Calculated properties

CuAl2O4 (space group Fd-3m) was studied in rev-vdW-DF2, where its formation energy equals -2.4 eV/atom. As measured, it has a formation enthalpy of -1824 kJ/mol (powder, DSC of the reaction with CO).
Within r²SCAN0, the aluminum nitride AlN is found to have a formation energy of -1.7 eV/atom. When it is measured, the formation enthalpy is -318 kJ/mol, or -1.65 eV/atom (298 K, Kubaschewski thermochemical tables).
cubic BaTiO3 was studied in r²SCANh, where its formation energy equals -3.4 eV/atom. Measurements on BaTiO3 (P4mm) find a formation enthalpy of -3.414 eV/atom (298 K).
orthorhombic BaV2O5(SeO3) (space group Pnma) was studied in PBE+U, where its formation energy equals -2.3 eV/atom.
tetragonal LaCuOS (space group P4/nmm) was studied in revTPSS, where its formation energy equals -2.1 eV/atom.
Ni3Si (space group Pm-3m) was studied in r²SCAN+D3, where its formation energy equals -0.5 eV/atom. As measured, it has a formation enthalpy of -35.5 kcal/mol (298 K).
tetragonal Tl2TeBr6 (space group P4/mnc) was studied in revPBE (remark: it relaxed far from the starting structure), where its formation energy equals -0.6 eV/atom.
CuMnO2 (space group C2/m) was studied in PBE+U, where its formation energy equals -1.5 eV/atom.